Simulation summary

* tetragonal Li₅Cu₃ (No. 123), using the Au₅Cu₃ cell parameters: PBEsol density of states within about 0.2 eV of the Fermi level 0.339 states/eV per atom
* trigonal BaZrWO₆ (No. 149): MS1 formation energy -2.94 eV/atom
* hexagonal ZrNbC (No. 189): PBEsol+DMFT largest lasting moment of a d shell in the paramagnet 0.144 μB, largest instantaneous moment of a d shell 1.712 μB, mass enhancement of the quasiparticles 1.093
* orthorhombic YNi₃Ga₂ (No. 65): PET-OMat-S (machine-learned potential) lowest optical phonon at the zone centre (negative if imaginary) 92.00 cm⁻¹
* rhombohedral ScSnSbTe₄ (No. 160), -1% axial strain in the [0001] direction: HSE06 theoretical smallest direct gap 0.661 eV
* WMo2S2Se4 (Cm): r²SCAN+D3(BJ) shortest distance from Se to its first shell of neighbours 2.517 Å, longest distance from Se to its first shell of neighbours 2.537 Å
* ZnAlBO4 (I-4), -1.6% biaxial strain in the (001) plane: r2SCAN lattice constant a 4.426 Å, lattice constant c 7.140 Å, density 3.969 g/cm³, mean distance to the nearest neighbour 1.585 Å, shortest distance from Al to its first shell of neighbours 1.761 Å, longest distance from Al to its first shell of neighbours 1.761 Å
* orthorhombic ScGaAlN₃ (No. 44), P = 5 GPa: PBEsol longest distance from N to its first shell of neighbours 2.171 Å, change in volume -2.090 %
* trigonal Hf₃GeSn₂ (No. 156): LDA volume 23.4 Å³/atom
* HfTiIr4Zn2 (P4/mmm): MS-B86bl volume 14.6 Å³/atom
* trigonal YAlPAs (No. 156): PBEsol (remark: without LO-TO splitting) highest zone-center phonon frequency 420 cm-1
* trigonal ReFeNi (No. 156): LDA (remark: not the ground state) net magnetic moment 0.00 μB/atom
* trigonal AgCuAl₄ (No. 156): r2SCAN volume 15.4 Å³/atom
* tetragonal GaAl₂N₃ (No. 129), -2.4% (110) biaxial strain: TASK theoretical smallest direct gap 3.916 eV; vs measured: GaAl2N3 (alloy, P63mc): band gap = 4.87 eV (film, optical transmittance and reflectance)
* thortveitite-type scandium disilicate, -1.5% (100) biaxial strain: r²SCAN+D3(BJ)-ATM energy relative to the unstrained cell 4.252 meV/atom, mean in-plane stress, positive in tension -3.983 GPa
* L12 Ni₃Fe (No. 221): LAK formation energy -0.13 eV/atom
* rhombohedral Zn₅Se₂Te₃ (No. 160): MACE-MPA-0+D3(BJ) (machine-learned potential) lowest optical phonon at the zone centre (negative if imaginary) 26.95 cm⁻¹
* Sr6HfO8 (Fm-3m): evGW0@r²SCAN theoretical band gap 5.57 eV
* Ba2LaNbO6 (R-3), -0.8% biaxial strain in the (0001) plane: r2SCAN volume 16.1 Å³/atom; vs measured: unstrained Ba2LaNbO6 (C2/m): volume = 16.10 Å³/atom (diffraction)
* Ba2Al4Si3Ge (P-4m2): SG4 lowest optical phonon at the zone centre (negative if imaginary) 67.32 cm⁻¹
* tetragonal Cd₂SeTe (No. 115): CHGNet 0.3.0 (machine-learned potential) volume 33.0 Å³/atom
* monoclinic AgGaSO₅ (No. 15): r2SCAN lowest optical phonon at the zone centre (negative if imaginary) 40.61 cm⁻¹, mean electronic relative permittivity 3.340, long-wavelength refractive index (mean over directions) 1.827
* rhombohedral ScZnAlO₄ (No. 160), -1.2% axial strain in the [0001] direction: LDA volume 10.4 Å³/atom
* trigonal Cu₃Ni₄Ge₂ (No. 164): PBEsol theoretical band gap 0.00 eV
* tetragonal PbGeTe₄ (No. 97), +1% (001) biaxial strain: OFR2 volume 30.3 Å³/atom
* tetragonal AgBiF₄ (No. 123): r2SCAN mean electron effective mass 0.50 m_e
* cubic Ti₂MoAu (No. 225): r2SCAN formation energy -0.30 eV/atom
* matlockite-type gadolinium oxychloride: SevenNet-0 (machine-learned potential) formation energy -2.45 eV/atom; vs measured: formation enthalpy = -980.7 kJ/mol, or -3.388 eV/atom (powder, average of published experimental values)
* RhNiZn2 (Fm-3m): r2SCAN density of states within about 0.2 eV of the Fermi level 0.347 states/eV per atom, mean Fermi velocity 5.570 10⁵ m/s, Drude plasma energy (mean over directions) 5.435 eV, resistivity times mean free path, ρλ (mean over directions) 12.21 10⁻¹⁶ Ω m²
* tetragonal LaIr₅Al₂ (No. 139), using the LaPt₅Al₂ cell parameters: HSE06 theoretical band gap 0.00 eV
* tetragonal ScZrTi₂As₂ (No. 107): HSE06 lowest optical phonon at the zone centre (negative if imaginary) 136.0 cm⁻¹
* orthorhombic barium disilicide, uniaxial ε_[010] = -3%, ε⊥ = 0: HSE06 theoretical band gap 1.31 eV; vs measured: unstrained BaSi2 (Pnma): band gap = 1.24 eV (diffuse reflectance)